We ran DFT (PBEsol) on ordered Zr$_{0.5}$Ti$_{0.5}$O$_2$ [C2, no. 5] ((001) in-plane biaxial strain of +3%, no out-of-plane cell relaxation) and found that its computed lowest direct bandgap is 3.290 eV. Experimentally, unstrained Zr0.5Ti0.5O2 (alloy, Pbcn) has a band gap of 3.65 eV (diffuse reflectance at room temperature).

When SrCa$_3$Te$_2$S$_2$ [Cmmm, no. 65] (+0.75% (001) biaxial strain) is calculated with HSE06 hybrid DFT, the computed lowest direct bandgap is 2.727 eV.

When Ga2Si2O7 [C2/m] is calculated with DD-r2SCANH, the computed lowest direct bandgap is 7.338 eV.

When Ag$_2$B$_2$STe$_2$Se [C2, no. 5] is calculated with r2SCAN meta-GGA, the computed lowest direct bandgap is 1.369 eV.

When MgCd$_5$S$_4$Se$_2$ [Cm, no. 8] is calculated with HISS, the computed lowest direct bandgap is 2.610 eV.

We ran HISS on Pb$_3$ZnS$_2$Se$_2$ [R3m, no. 160] and found that its computed lowest direct bandgap is 1.519 eV and its m$_h$* (harmonic average over directions) is 0.877 m_e.

We ran r2SCAN+D3(BJ) on CsHO [Cmc21] (+3% biaxial strain in the (001) plane) and found that its computed lowest direct bandgap is 4.464 eV.

We ran evGW0@r2SCAN on CuPt-ordered In$_{0.5}$Al$_{0.5}$P and found that its computed lowest direct bandgap is 2.600 eV. Measurements on In0.5Al0.5P (zincblende random alloy, F-43m) find a smallest direct gap of 2.6 eV (film, low-temperature optical absorption).

When NaYS$_2$ [I4$_1$/amd, no. 141] is calculated with HSE06 hybrid DFT, the computed lowest direct bandgap is 3.071 eV.

When Mg2PbSiP4 [I-4] (on the lattice of Mg2PbSiAs4) is calculated with DFT (PBEsol), the computed lowest direct bandgap is 0.800 eV.

When ordered GaP$_{0.8}$Sb$_{0.2}$ [Imm2, no. 44] (+1% (100) biaxial strain) is calculated with DD-r2SCANH, the computed lowest direct bandgap is 1.379 eV.

When Rb$_2$LiAlF$_6$ [P$\bar{3}$m1, no. 164] (-1% (11$\bar{2}$0) biaxial strain) is calculated with DD-PBE0+SOC, the computed lowest direct bandgap is 13.18 eV.